Calculated properties

Compound & Symmetry & Method & V/N [A^3/atom] & experiment \\
\hline
Li$_2$CdPb & #225 & DFT (r2SCAN) & 19.6 & volume = 18.71 Å³/atom (diffraction) \\